Computed values

Compound & Space group & Case & Functional & Remark & Refractive index n & Birefringence & measured \\
\hline
corundum-type Mg4Ta2O9 & - & - & DFT (PBEsol) & of the electrons alone, at long wavelengths & 1.97 & 0.0210 & - \\
villiaumite (sodium fluoride) & - & - & BLYP & of the electrons alone, at long wavelengths & 1.36 & 0.000 & refractive index = 1.3 (mean index, rounded) \\
barium pentatitanate & P2_1/c, no. 14 & - & HSE06 hybrid DFT & of the electrons alone, at long wavelengths & 2.21 & 0.0611 & - \\
zirconium(IV) silicate & I4_1/amd, no. 141 & - & DFT-LDA & of the electrons alone, at long wavelengths & 2.04 & 0.0513 & refractive index = 1.95 (zircon, average), size of the birefringence = 0.059 (zircon, high-type zircon) \\
orthorhombic copper metagermanate & - & - & DFT (PBE) & of the electrons alone, at long wavelengths & 2.27 & 0.931 & - \\
barium diazide & P2_1/m, no. 11 & - & HSEsol & of the electrons alone, at long wavelengths & 1.72 & 0.318 & - \\
corundum-type Mg4Nb2O9 & - & r2SCAN+rVV10 optimized structure & r2SCAN meta-GGA & of the electrons alone, at long wavelengths & 1.95 & 0.0205 & - \\
chalcopyrite CdGeP2 & I-42d & - & PBE0 & of the electrons alone, at long wavelengths & 3.09 & 0.0116 & refractive index = 3.15 (chalcopyrite, at 10600 nm), size of the birefringence = 0.0135 (at 2100 nm, optically positive, prism) \\
B2 caesium iodide & - & r2SCAN+rVV10 optimized structure & r2SCAN+rVV10 with independent particles and G0W0's gap, at long wavelengths & - & 1.75 & 0.000 & refractive index = 1.74 \\
inverse spinel cupric ferrite & Imma, no. 74 & - & HSE06+D3 & D3 may have made this false; of the electrons alone, at long wavelengths & 2.34 & 0.157 & - \\
γ-copper monoiodide & - & r2SCAN+rVV10 optimized structure & r2SCAN meta-GGA & of the electrons alone, at long wavelengths & 2.40 & 0.000 & refractive index = 2.346 (at 589.3 nm) \\
potassium vanadium trioxide & Pbcm, no. 57 & - & RPBE & of the electrons alone, at long wavelengths & 1.71 & 0.160 & refractive index = 1.842 (at 589 nm, middle principal value), size of the birefringence = 0.142 \\